formula; space group; case; method; remark; result; experiment
monoclinic Bi3 In1 S1 Te5; #8; -; optB88-vdW; -; volume 35.6 Å³/atom; -
triclinic C₃₂H₃₄N₂O₂S₂; #2; at 1.5 GPa; SCC-DFTB+LJ (tight binding); doubtful; electron effective mass 7.35 m_e; -
monoclinic C₈H₂₄In₂N₂; #14; -; vdW-DF3-opt1; -; volume 9.2 Å³/atom; -
monoclinic Mg2 Mn1 O6 W1; #14; -; r²SCAN; -; maximum site-projected spin moment 4.365 Bohr magnetons; -
Cu6GaSb; Pmm2; at 15 GPa; r²SCAN+D3(BJ); -; mean density of states in a window of roughly ±0.2 eV centred on EF 0.241 states/eV per atom; -
AgAl; Pm-3m; -; r²SCAN; -; volume 16.4 Å³/atom; AgAl (R-3m): volume = 17.18 Å³/atom (diffraction)
cubic Co1 V1; #221; +1.5% uniaxial strain along [111]; GGA-PBEsol; -; volume 11.7 Å³/atom; -
monoclinic C₂H₃HgClN; #11; -; vdW-DF-cx; -; mean density of states in a window of roughly ±0.4 eV centred on EF 0.085 states/eV per atom; -
rhombohedral Na1 S4 U1; #166; -; MS-PBEl; -; mean density of states in a window of roughly ±0.2 eV centred on EF 0.765 states/eV per atom; -
A15 Zr₃Au; -; -3% biaxial strain in the (110) plane; PET-OMat-S (machine-learned potential); -; volume 20.4 Å³/atom; unstrained Zr3Au (Pm-3n): volume = 20.64 Å³/atom (diffraction)
tetragonal Fe7 Pb1; #139; -; PET-OMat-S (machine-learned potential); -; "elastic stiffness constant C44 86.84 GPa; Voigt-Reuss-Hill Poisson ratio ν_VRH 0.303; longitudinal acoustic velocity (polycrystalline average) 4.506 km/s; vt (polycrystal) 2.396 km/s; Debye temperature ΘD from the average sound velocity 338.4 K"; -
monoclinic Al1 Cl6 Y1; #5; -; r²SCAN+rVV10; -; calculated Eg^dir 5.172 eV; -